Q: What does PBEsol give for cubic cerium metal (Ce) (#225)?
A: The cell volume per atom is 23.8 Å^3/atom.
Measurements on Ce (P63/mmc) find a volume of 34.38 Å³/atom (diffraction).

Task: estimate the PET-OMat-S (machine-learned potential) result for orthorhombic Ru$_2$Ni$_3$Si$_{10}$ (#71).
Answer: cell volume per atom 14.1 Å^3/atom

Task: estimate the PBE+D3(BJ) result for Pt3Se4Te2 (P3m1).
Answer: cell volume per atom 21.1 Å^3/atom

Q: What does PBEsol give for trigonal PbSi$_3$C$_4$ (#156)?
A: The cell volume per atom is 12.1 Å^3/atom.